Q: What does TPSS give for Sn₂BeMgP₂As₂ [P1, triclinic]?
A: The theoretical band gap is 0.88 eV.

Task: estimate the PBEsol result for Cr₅Ti [C2/m, monoclinic] (with the lattice vectors of TiV₅).
Answer: density of states within about 0.2 eV of the Fermi level 0.798 states/eV per atom

Q: What does r²SCAN give for Ta₂CTe₂ [R-3m, rhombohedral]?
A: The density of states within about 0.2 eV of the Fermi level is 0.230 states/eV per atom.

Q: What does PBEsol give for HfCd₂O₄ [Cmmm, orthorhombic]?
A: The mean electronic relative permittivity is 5.303 and the long-wavelength refractive index (mean over directions) is 2.303.

Task: estimate the PBEsol result for Ga₅N₄As [Imm2, orthorhombic] (with the lattice vectors of Al₅N₄As).
Answer: lowest optical phonon at the zone centre (negative if imaginary) 76.29 cm⁻¹

Task: estimate the SCAN result for BiCaNa [F-43m, cubic].
Answer: hole mass (harmonic mean over directions) 1.516 m_e

Task: estimate the PET-OMat-S (machine-learned potential) result for ZnCaSr [P4/nmm, tetragonal].
Answer: shear modulus (Hill average) 6.92 GPa, Young's modulus (Hill average) 18.57 GPa, elastic constant C11 23.53 GPa, elastic constant C12 18.97 GPa, elastic constant C13 15.24 GPa and elastic constant C33 30.12 GPa

Q: What does PET-OMAD-S (machine-learned potential) give for Ga₂Sc₂LuN₅ [R-3m, rhombohedral]?
A: The lowest optical phonon at the zone centre (negative if imaginary) is 66.26 cm⁻¹, the mean lattice thermal conductivity at 300 K is 5.705 W/(m K), the lattice thermal conductivity across the c axis at 300 K is 6.850 W/(m K), the lattice thermal conductivity along the c axis at 300 K is 3.413 W/(m K) and the mean lattice thermal conductivity at 300 K with a single isotope of each element is 5.728 W/(m K).

Task: estimate the HSE12s result for CrTi₅ [Cmmm, orthorhombic].
Answer: theoretical band gap 0.00 eV

Task: estimate the PBEsol result for Zn₃IrTi₄ [P4/mmm, tetragonal] (remark: without LO-TO splitting).
Answer: highest zone-center phonon 299 cm⁻¹

Q: What does PET-MAD-S 1.6 (machine-learned potential) give for In₂Ga₃As₄Bi [I-4m2, tetragonal]?
A: The bulk modulus is 55 GPa.

Q: What does r²SCAN give for Al₄Ni₅Sc [P4/mmm, tetragonal]?
A: The formation energy is -0.63 eV per atom.

Q: What does HSE06 give for Cu2Sn [P4/nmm]?
A: The formation energy is -0.01 eV per atom.

Task: estimate the SOGGA result for rock-salt InN [Fm-3m] (-0.8% biaxial strain in the (110) plane) (remark: without LO-TO splitting).
Answer: highest zone-center phonon 314 cm⁻¹
In experiments on InN (F-43m), the highest zone-centre phonon is 457 cm⁻¹ (film, Raman scattering).

Task: estimate the MN12-SX result for Li₆S₂Se [I4/mmm, tetragonal] ((001) in-plane biaxial strain of +0.75%).
Answer: theoretical band gap 3.97 eV

Q: What does HSE06 give for Ti₂ZrLuP₂ [I4mm, tetragonal] (+1.5% (001) biaxial strain, out-of-plane dimension fixed)?
A: The density of states within about 0.2 eV of the Fermi level is 0.513 states/eV per atom, the energy relative to the unstrained cell is 7.921 meV/atom and the mean in-plane stress, positive in tension is 4.667 GPa.

Task: estimate the PBEsol result for Sr₄NBiO [I4mm, tetragonal].
Answer: volume 26.5 Å³ per atom

Task: estimate the PBEsol result for BiLaCs₂Te₄ [P2/m, monoclinic] (remark: doubtful).
Answer: electron effective mass 0.26 electron masses

Task: estimate the r2SCAN+D3(BJ) result for RaAsH [R3m, rhombohedral] (remark: doubtful).
Answer: mean electronic relative permittivity 6.020 and long-wavelength refractive index (mean over directions) 2.454

Task: estimate the AM05 result for Ga₃Sr₂Ge [Pmm2, orthorhombic] (with the lattice vectors of Sr₂Al₃Ge).
Answer: density of states within about 0.2 eV of the Fermi level 0.350 states/eV per atom

Q: What does PBEsol+D3 give for cubic SnO₂ [Pa-3, cubic] (remark: without LO-TO splitting)?
A: The highest zone-center phonon is 632 cm⁻¹.
In experiments on SnO2 (rutile, P42/mnm), the highest zone-centre phonon is 779.2 cm⁻¹ (powder, Raman).

Task: estimate the PBEsol result for Nb₂TaMoC₂ [P3m1, trigonal].
Answer: elastic constant C33 471.3 GPa, elastic constant C44 100.1 GPa, Drude plasma energy (mean over directions) 3.965 eV, Drude plasma energy (in the basal plane) 3.893 eV, Drude plasma energy (along c) 4.106 eV and resistivity times mean free path, ρλ (mean over directions) 15.66 10⁻¹⁶ Ω m²

Task: estimate the BEEF-vdW result for Hg₃S₂Se [P6₃mc, hexagonal].
Answer: formation energy -0.06 eV per atom

Q: What does LDA give for MoTaNb₂ [C2/m, monoclinic]?
A: The volume is 16.6 Å³ per atom.